Calculated properties

According to r2SCAN+SOC, RuZn4Cd2 (space group I4/mmm) has a DOS within ~0.4 eV of E_F of 0.356 states/eV per atom.
At the DFT (PBEsol) level, Fe2Rh6B (space group Fm-3m, cubic) shows a net magnetization of 0.93 μ_B/atom.
According to MACE-MPA-0 (machine-learned potential), MgV5Ru6 (space group Immm) has a G_VRH of 98.45 GPa, a Young's modulus (Voigt–Reuss–Hill average) of 258.4 GPa, a Poisson's ratio (Hill) of 0.313, a longitudinal sound velocity v_l (polycrystalline) of 6.355 km s⁻¹, an aggregate shear-wave velocity V_S of 3.318 km s⁻¹ and a θ_D^el of 461.9 K.
At the r2SCAN meta-GGA level, Cu3AgCd2Si2Te8 (space group C2, monoclinic) shows a calculated band gap of 0.66 eV.
According to DFT (PBEsol), the FePt4Ni4(100) surface (space group I4/mmm, tetragonal) (7.8-Å-thick slab) has an E_vac − E_F of 4.95 eV.
According to HISS, Mg14ZrAl (space group Amm2, orthorhombic) has a DOS within ~0.4 eV of E_F of 0.382 states/eV per atom.
According to DFT-LDA, an ultrathin sheet of W2ReS5Se (space group Cm, monoclinic) (2L) (remark: doubtful) has an E_vac − E_F of 4.57 eV.
At the HSE06 hybrid DFT level, CsIBrF (space group I4/mmm, tetragonal) shows a calculated band gap of 2.82 eV.
At the HSE06 hybrid DFT level, the (10-11) surface of Sc4S (space group R-3m) (8.8 Å film) shows a calculated band gap of 0.00 eV.
According to HSE06 hybrid DFT, a neutral Ba interstitial in Cs2BaSn2Te4 (space group C2/m, monoclinic) (pure-element reservoirs, 27-atom supercell) has an E_f of -0.53 eV.
According to r2SCAN meta-GGA, Ge at the P position (site 4 of 5) in In4Al4P5Sb3 (space group Pm, monoclinic) (1 out of 10) (remark: doubtful) has a ΔE_sub of 1.30 eV.
At the PET-OMat-S (machine-learned potential) level, MnRu3Ir2 (space group P2/m, monoclinic) shows a G_VRH of 179.2 GPa, a Young's modulus (Voigt–Reuss–Hill average) of 426.9 GPa, a maximum zone-centre phonon frequency ω_max of the modelled cell of 246.2 cm^-1, a mixing enthalpy with respect to P2/m MnIr5 and P2/m MnRu5 of -30.90 meV atom⁻¹, a Poisson's ratio (Hill) of 0.191 and a longitudinal sound velocity v_l (polycrystalline) of 5.590 km s⁻¹.
When Li2ZnSi (P-3m1) is measured, the volume is 16.06 Å³/atom (diffraction). According to DFT (PBEsol), Li2ZnSi (space group F-43m, cubic) has a mean atomic volume of 13.3 A^3/atom.
According to N12, neutral Ti on the Sb site (next to 2 Pt and 8 Ti) in Ti10PtSb5 (space group I422, tetragonal) (32-atom host supercell) has a DOS within ~0.4 eV of E_F of 1.099 states/eV per atom.
According to DFT (PBEsol), CoP2O7 (space group C2, monoclinic) has a DOS within ~0.4 eV of E_F of 0.385 states/eV per atom, a spin polarisation in the vicinity of the Fermi level of -56.82 % and a largest single-site spin moment (m_max) of 0.619 μ_B.
At the DFT (PBEsol) level, Y2Pd6PS7 (space group I222, orthorhombic) (intermediate pair) (remark: doubtful) shows a defect pairing energy (negative when pairing is favourable) of 0.068 eV.
According to r2SCAN+SOC, ZrPd2Au (space group I4/mmm) has a DOS within ~0.2 eV of E_F of 0.324 states/eV per atom and an average band velocity magnitude at E_F of 5.898 10⁵ m/s.
At the HSE06 hybrid DFT level, the VSnS4(001) surface (space group P2_1/c, monoclinic) (12.4-Å-thick slab) (remark: doubtful) shows an E_vac − E_F of 5.06 eV.
According to TASK, the (100) surface of HfAgGe2 (space group P4/nmm) (3.8 Å film) has an E_vac − E_F of 4.25 eV.
At the SevenNet-0 (machine-learned potential) level, MoMn2Ga (space group P4/mmm, tetragonal) shows a bulk modulus B_0 of 133 GPa.
At the r2SCAN meta-GGA level, a neutral Cu-on-Ir antisite (site 1 of 2) in Zr2CrIr2CuAl2 (space group P-4m2) (32-atom cell) shows a mean outward NN displacement Δr around the defect of -0.006 angstrom and a maximum host-atom displacement of 0.082 angstrom.
According to r2SCAN meta-GGA, ZrIrGe (space group Pnma, orthorhombic) has a heat of formation of -0.97 eV per atom.
At the DFT (PBEsol) level, the (11-20) face of Ba2N (dibarium nitride) (space group R-3m, rhombohedral) (3.9-Å-thick slab) shows an average nearest-neighbor distance ⟨d_NN⟩ of 2.486 angstrom, a distance between the top and bottom atomic planes of the slab of 2.363 angstrom and a minimum nearest-neighbour distance of 2.486 angstrom.
According to DFT (PBEsol), the Rh2AgZn3(010) surface (space group Cmmm, orthorhombic) (12.7-Å-thick slab) has an E_vac − E_F of 4.87 eV.